First-principles data

We ran PBE on a Ge_Si center in ZnScSi in P-6m2, #187 (1 of 12 replaced) and found that its cell length a is 4.195 angstrom, its lattice constant c is 3.266 angstrom, its average bond length at the dopant site (3 nearest neighbors) is 2.458 angstrom and its change in average atomic volume is 0.460 %.

When a H_i[0] center in KRbH2 in R-3m, #166 (28-atom supercell, elemental reference states) is calculated with PBE, the formation energy is 1.2 eV.

We ran LDA on the (001) surface of Zr2TaC2N in I4/mmm (20.5 Å film) and found that its density of states within about 0.2 eV of the Fermi energy is 0.283 states/eV per atom.

When BiSbSe3 in Pnma, #62 is calculated with HSE06, the calculated Eg^dir is 1.466 eV.

Experimentally, undoped AgAlSe2 (chalcopyrite, I-42d) has a band gap of 2.55 eV. When a Hg_Ag center in AgAlSe2 (silver aluminum selenide) in I2_12_12_1, #24 (biaxial ε∥ = -1.5% on (100), doping level 1/8) is calculated with PBE+D3(BJ), the calculated largest energy gap near the Fermi level is 0.779 eV and the calculated electronic gap between occupied and empty levels is 0.000 eV.

We ran LDA on a N_i[0] center in TiSi (titanium monosilicide) in Cmmm, #65 (32-atom supercell, Si-rich conditions) (remark: doubtful: it includes the strain energy of another functional's geometry) and found that its formation energy is -1.0 eV.

When the (10-10) surface of MgZnSe2 in P63mc (10.8 Å film) is calculated with LDA (remark: doubtful: it includes the strain energy of another functional's geometry), the E_surf is 0.5 J m-2.

We ran PBEsol on the half-Heusler magnesium silver antimonide(110) surface (6.9 Å thick) and found that its E_surf is 0.8 J m-2.

We ran SevenNet-l3i5 (machine-learned potential) on Sn2TiO6 in C222, #21 (remark: doubtful: the cell and its end members may not have kept one structure) and found that its alloy formation enthalpy from the P6222 parent compounds TiO2 and SnO2 is -24.09 meV/atom.

When a neutral Li interstitial in K2S in Fm-3m (24-atom cell) is calculated with WC (remark: doubtful), the total spin moment per cell is 0.010 Bohr magnetons and the highest spin moment of any atom is 0.001 Bohr magnetons.

When CsB3H3 in Fm-3m, #225 is calculated with PBE+D3(BJ) (remark: doubtful: it includes the strain energy of another functional's geometry), the ΔEf is -0.3 eV per atom.

When the (11-20) surface of GaTaC2 in R3m (8.6 Å film) is calculated with SCAN, the CBM depth below vacuum is 3.7 eV.

When a Pt_Sn[0] center in PtSnTe4 in P2/m, #10 (24-site supercell) is calculated with rev-vdW-DF2, the density of states within about 0.4 eV of the Fermi energy is 0.411 states/eV per atom.

We ran MACE-MPA-0 (machine-learned potential) on a v_Si[0] center (site 4 of 5) in SiGe in Cm, #8 (30-atom supercell, Ge-rich conditions) and found that its formation energy is 2.0 eV.

When CdHgPI in Pmm2 is calculated with PBEsol (remark: doubtful), the εs is 12.

Measurements on WS2 (bilayer, P63/mmc) find an optical gap of 1.73 eV (few layers, 2 layers, 300 K, photoluminescence). We ran HSE06@PBE on a sheet of WS2 in P63/mmc (4 layers) and found that its calculated energy band gap is 1.5 eV.

We ran LDA on Mg2Sc in P63/mmc and found that its density of states within about 0.4 eV of the Fermi energy is 1.084 states/eV per atom.

When an isolated sheet of 1T-tantalum disulfide in P-3m1, #164 (1L) is calculated with PBE+D3(BJ), the average nearest-neighbor distance is 2.472 angstrom, the vertical distance between the top and bottom atoms is 3.087 angstrom and the cell length a is 3.345 angstrom.

When a Va_V[0] center (site 3 of 3) in VTaN2 in P3, #143 (36-site supercell) is calculated with PBEsol, the density of states within about 0.4 eV of the Fermi energy is 0.256 states/eV per atom.

We ran MACE-MPA-0 (machine-learned potential) on an Ag_Cd center in chalcopyrite cadmium silicon arsenide (1 of 8 replaced) and found that its substitutional energy is 0.7 eV.

When the AlGa3As4(010) surface in Cm, #8 (4.1 Å thick) is calculated with PET-OMat-S (machine-learned potential), the E_surf is 0.5 J m-2.

We ran rev-vdW-DF2 on the alpha-titanium monoxide(100) surface in C2/m, #12 (5.3 Å thick) and found that its density of states within about 0.2 eV of the Fermi energy is 0.656 states/eV per atom.

When a Cd_Zn[0] center in ZnHg2CdTe4 in I-4, #82 (32-site supercell) is calculated with PBE0+D3(BJ), the calculated largest energy gap near the Fermi level is 1.514 eV and the calculated electronic gap between occupied and empty levels is 1.514 eV.

We ran LDA on an isolated sheet of BN (boron nitride) in Fmm2, #42 (5-layer stack) and found that its cleavage energy Ecl is 0.1 J m-2.